vdW-DF-cx gives LaBrI<sub>2</sub> [P2<sub>1</sub>/m, #11] a harmonic mean of the directional hole effective masses of 0.666 m0. DFT-r2SCAN predicts that CuAl<sub>3</sub> [P2<sub>1</sub>/m, #11] (on the lattice of AgAl3) has an electronic density of states near the Fermi level (within about 0.2 eV) of 0.338 states/eV per atom. DFT (LDA) predicts that Ba<sub>2</sub>MoZnN [P4/mmm, #123] (remark: doubtful) has an atomic volume of 24.5 Å3/atom. DFT-HSE06 gives Rb<sub>2</sub>CdZnSb<sub>2</sub> [P-6m2, #187] a calculated energy band gap of 0.50 eV. DFT-PBEsol predicts that zinc-blende CdSe (-1% biaxial strain in the (110) plane) has a min. optical phonon freq. at Γ (imag. as negative) of 170.1 cm⁻¹, a directionally averaged lattice thermal conductivity κ<sub>L</sub> at room temperature of 8.432 W/(m·K) and an orientation-averaged phonon thermal conductivity at room temperature for isotopically pure material of 8.745 W/(m·K). Experiment gives unstrained CdSe (wurtzite, P63mc) a thermal conductivity of 0.09 W/(cm K) (300 K). DFT-HSE06 gives Na<sub>2</sub>CdSiS<sub>2</sub>Se<sub>2</sub> [Fmm2, #42] a calculated smallest valence-to-conduction band gap at the same k-point of 2.679 eV. OFR2 predicts that Pb<sub>3</sub>HgS<sub>2</sub>Te<sub>2</sub> [P3m1, #156] has an atomic volume of 35.6 Å3/atom. MACE-MPA-0+D3(BJ) (machine-learned potential) gives Rb<sub>2</sub>Li<sub>2</sub>ZnCdSe<sub>4</sub> [C222, #21] (remark: without LO-TO splitting) a highest-frequency Γ mode without LO–TO splitting of 360 cm⁻¹. DFT-PBEsol gives CTi<sub>2</sub> [P-3m1, #164] an atomic volume of 12.9 Å3/atom. SG4 predicts that B2 CoGa [Pm-3m] (at 3 GPa) has an atomic volume of 11.3 Å3/atom. When CoGa (Pm-3m) at ambient pressure is measured, the volume is 11.92 Å³/atom (diffraction). M08-HX predicts that Ca<sub>3</sub>STe<sub>2</sub> [P-3m1, #164] (on the lattice of Sr3STe2) has a calculated smallest valence-to-conduction band gap at the same k-point of 4.788 eV. DFT-PBEsol gives RbTl<sub>3</sub>Si<sub>2</sub>Se<sub>6</sub> [P1, #1] a longitudinal wave velocity of the polycrystalline aggregate of 2.111 km s⁻¹, a polycrystalline shear wave velocity of 1.126 km s⁻¹ and a θ<sub>D</sub>^el of 121.6 K. DFT-PBEsol gives Mo<sub>3</sub>In [P4/mmm, #123] an atomic volume of 16.7 Å3/atom. DFT-r2SCAN predicts that Co4Ni5 [I4/mmm] (remark: without LO-TO splitting) has a highest-frequency Γ mode without LO–TO splitting of 280 cm⁻¹. SevenNet-0 (machine-learned potential) gives AgZnPO<sub>4</sub> [I-4, #82] a min. optical phonon freq. at Γ (imag. as negative) of 61.58 cm⁻¹. DFT-PBEsol predicts that ScZnGaO4 [Imma] has a ΔH<sub>f</sub> of -2.39 eV per atom. HISS+SOC gives ZrVSn [P4/nmm, #129] an electronic density of states near the Fermi level (within about 0.2 eV) of 0.358 states/eV per atom. DFT-r2SCAN gives B3N2As [I-4m2] (+2.25% uniaxial strain along [110], other dimensions held) an E<sub>strained</sub> − E<sub>unstrained</sub> of 6.252 meV atom⁻¹ and a uniaxial normal stress (compression negative) of 11.22 GPa. mBEEF gives Ca<sub>2</sub>Sn<sub>2</sub>SiP [P4mm, #99] (on the lattice of Ca2Sn2AsP) a calculated energy band gap of 0.00 eV. rSCAN predicts that NaCdP [P4/nmm, #129] has a calculated smallest valence-to-conduction band gap at the same k-point of 0.606 eV. rigid-ion Morse (force field) predicts that ZrSi<sub>2</sub>O<sub>6</sub> [P-31m, #162] (remark: without LO-TO splitting) has a highest-frequency Γ mode without LO–TO splitting of 967 cm⁻¹. WC gives Sr<sub>3</sub>As<sub>2</sub> [P-3m1, #164] (remark: doubtful: it relaxed to a cell whose proportions differ from the given one's by over 8%) a min. optical phonon freq. at Γ (imag. as negative) of 84.35 cm⁻¹. vdW-DF3-opt2 gives TiNbSb [I4mm, #107] an atomic volume of 18.4 Å3/atom. WC gives BaScGeF [P4/nmm, #129] (+2% biaxial strain in the (110) plane) an E<sub>strained</sub> − E<sub>unstrained</sub> of 4.567 meV atom⁻¹ and an average in-plane normal stress (+ tensile, − compressive) of 1.545 GPa.